{"compound": "Ta3WC3", "space_group": "P2/m", "system": "no spin", "method": "r2SCAN meta-GGA", "volume per atom [Å^3/atom]": 12.0}
{"compound": "CaCuF4", "space_group": "I4/mcm", "method": "r2SCAN+rVV10", "volume per atom [Å^3/atom]": 12.3, "measured": "volume 12.43 Å³/atom (diffraction)"}
{"compound": "Hf2TaCo2Si3", "space_group": "Cmcm", "method": "DFT (PBE)", "volume per atom [Å^3/atom]": 14.7}
{"compound": "UTc2Ga", "space_group": "Fm-3m", "method": "DFT (PBE)", "volume per atom [Å^3/atom]": 16.9}
{"compound": "2H-aluminium nitride", "method": "HSEsol", "volume per atom [Å^3/atom]": 10.2, "measured": "volume 10.43 Å³/atom (diffraction)"}
{"compound": "Mn2Fe2Ir4B", "space_group": "P4/mmm", "method": "r2SCAN meta-GGA", "volume per atom [Å^3/atom]": 13.1}
{"compound": "CdSbO2Cl", "space_group": "Cmcm", "method": "r2SCAN meta-GGA", "volume per atom [Å^3/atom]": 16.6}
{"compound": "Ca4CuBN4", "space_group": "P4/mmm", "method": "DFT (PBE)", "volume per atom [Å^3/atom]": 15.0}
{"compound": "K3MnSe4", "space_group": "I-43m", "method": "r2SCAN meta-GGA", "volume per atom [Å^3/atom]": 31.0}
{"compound": "NaBaAs", "space_group": "P-62m", "method": "DFT (PBE)", "volume per atom [Å^3/atom]": 30.7}
{"compound": "AlSbTe", "space_group": "R3", "method": "r2SCANh", "volume per atom [Å^3/atom]": 36.0}
{"compound": "ScIr4Ga3", "space_group": "Im-3m", "method": "r2SCAN meta-GGA", "volume per atom [Å^3/atom]": 14.4}
{"compound": "ZrTi2N", "space_group": "Cmmm", "method": "r2SCAN meta-GGA", "volume per atom [Å^3/atom]": 15.1}
{"compound": "MgTlBi", "space_group": "P4/nmm", "method": "r2SCAN+rVV10", "volume per atom [Å^3/atom]": 30.4}
{"compound": "ZnCN2", "space_group": "R-3m", "method": "r2SCAN meta-GGA", "volume per atom [Å^3/atom]": 10.6, "measured": "ZnCN2 (I-42d): volume 13.16 Å³/atom (293 K, diffraction)"}
{"compound": "CsCd2Se3", "space_group": "P41212", "method": "r2SCAN+rVV10", "volume per atom [Å^3/atom]": 32.1}